Calculated properties

SnTi2CaO6 (space group Pmn21, No. 31), (001) face by DFT (r2SCAN) => surface energy 0.88 J/m2
Pd3Co4 (space group R-3m, No. 166) by DFT (r2SCAN) => density 10.33 g/cm³, energy above competing phases 95 meV/atom, cohesive energy 4.38 eV/atom, states at Fermi level 0.87 per eV per atom
BiAs (space group R3m), (01-15) surface by r²SCAN+rVV10 => surface energy 0.52 J/m2
SnCu2La2 (space group Cmmm, No. 65) by DFT (r2SCAN) => density 7.16 g/cm³, energy above competing phases 53 meV/atom, cohesive energy 4.25 eV/atom, states at Fermi level 0.70 per eV per atom
Ta4MoAs4 (space group I4/m), (120) surface by DFT (r2SCAN) => work function 3.92 eV
Rh7BiAg8S16 (space group Cm, No. 8) by r²SCANh => calculated band gap with spin-orbit coupling 0.58 eV, density 5.98 g/cm³, energy above competing phases 41 meV/atom
sodalite-type Al6Sr4O12S by hybrid DFT (HSE06) => calculated least direct gap 4.45 eV
Ta2AlC MAX phase (space group P63/mmc) by DFT (r2SCAN) => shear modulus 129 GPa, Young's modulus 321 GPa; vs experimental value: shear modulus 121 GPa (polycrystal, experiment), Young's modulus 292 GPa (polycrystal, experiment)